First-principles data

With r2SCAN meta-GGA, we obtain for Cd1 Cl6 Pb2 (space group I4/mmm) an E$_{f}$ of -1.21 eV per atom.
Calculations on MoGe2 (space group Pnma) (+3% uniaxial strain along [001], other dimensions held) with r2SCAN meta-GGA yield a mean density of states in a window of roughly ±0.4 eV centred on E$_{F}$ of 0.138 states/eV per atom, a strain energy per atom of 14.77 meV per atom and a uniaxial stress σ (positive in tension) of 9.858 GPa.
Calculations on Mn3InC (space group Pm-3m) (spins ferromagnetic) with DFT (PBEsol) yield an a-axis length of 3.860 Å, a density ρ of 8.421 g/cm3 and a ⟨d$_{NN}$⟩ of 2.090 Å. When Mn3InC (Pm-3m) is measured, a = 3.997 Å (room-temperature powder XRD).
Calculations on Mo3 N4 W1 (space group P$\bar{6}$m2) with DFT (PBEsol) yield a mean density of states in a window of roughly ±0.4 eV centred on E$_{F}$ of 0.388 states/eV per atom.
With r2SCAN meta-GGA, we obtain for anti-CdCl2-type Cs2O (space group R-3m) (+2.4% biaxial strain in the (0001) plane) an a-axis length of 4.289 Å, a density ρ of 4.487 g/cm3, a ⟨d$_{NN}$⟩ of 2.878 Å, a shortest Cs nearest-neighbour distance of 2.878 Å and a longest Cs bond length in the first coordination shell of 2.878 Å. Measurements on unstrained Cs2O (anti-CdCl2 type, R-3m) find a = 4.256, c = 18.99 Å (single crystal, single-crystal X-ray diffraction) and a density of 4.6 g/cm³ (powder, directly observed, not X-ray density).
Calculations on Y2GeSiO7 (space group Pm) (+1% biaxial strain in the (001) plane) with DFT (PBE) yield a longest Y bond length in the first coordination shell of 2.538 Å and a lattice strain Δd/d$_{0}$ of the (001) planes of -0.692 %.
With DFT (PBEsol), we obtain for O6 Si2 Zr1 (space group C222) (+1.2% biaxial strain in the (001) plane) a strain energy per atom of 1.434 meV per atom and a direction-averaged in-plane stress σ$_{ip}$ (positive for tension) of 1.164 GPa.
With HSEsol, we obtain for Ga1 In1 S1 Se1 (space group P$\bar{6}$m2) a computed band gap of 1.10 eV.
With SevenNet-0 (machine-learned potential), we obtain for Hf1 O6 Pb2 Ti1 (space group R3m) an energy relative to the Amm2 phase of 1.24 meV per atom.
Calculations on InAlN2 (space group Cm) (+1.6% biaxial strain in the (001) plane, other dimensions held) with DFT (PBEsol) yield a m$_{e}$* of 0.14 m_e.
Calculations on Ag3 Ni3 Sn2 (space group Pm) (+3.6% biaxial strain in the (001) plane, other dimensions held) with WC yield a computed band gap of 0.00 eV.
With SevenNet-l3i5 (machine-learned potential), we obtain for Co1 Si1 V1 (space group F$\bar{4}$3m) (-3% biaxial strain in the (001) plane) a strain energy per atom of 12.22 meV per atom and a direction-averaged in-plane stress σ$_{ip}$ (positive for tension) of -4.540 GPa.
Calculations on La2 O3 (space group Ia$\bar{3}$) (on the lattice of Gd2O3) with r2SCAN meta-GGA yield a hole effective mass m$_{h}$* harmonically averaged over directions of 1.442 m_e.
Calculations on Ge4 Pb1 Si2 Sn1 (space group I$\bar{4}$) (-2% biaxial strain in the (001) plane) with HSE06 hybrid DFT yield a computed band gap of 0.47 eV.
Calculations on orthorhombic CdSnO$_{3}$ with DFT-LDA yield a volume per atom of 11.8 A^3/atom.
Calculations on an atomically thin sheet of Bi2 Ge1 S1 Te3 (+4.5% uniaxial strain in its plane, at right angles to a shortest lattice vector) with HSE06 hybrid DFT (remark: doubtful: the step to a band edge, which was taken from another method's bands, may not hold here) yield an ionization potential (IP) of 5.61 eV.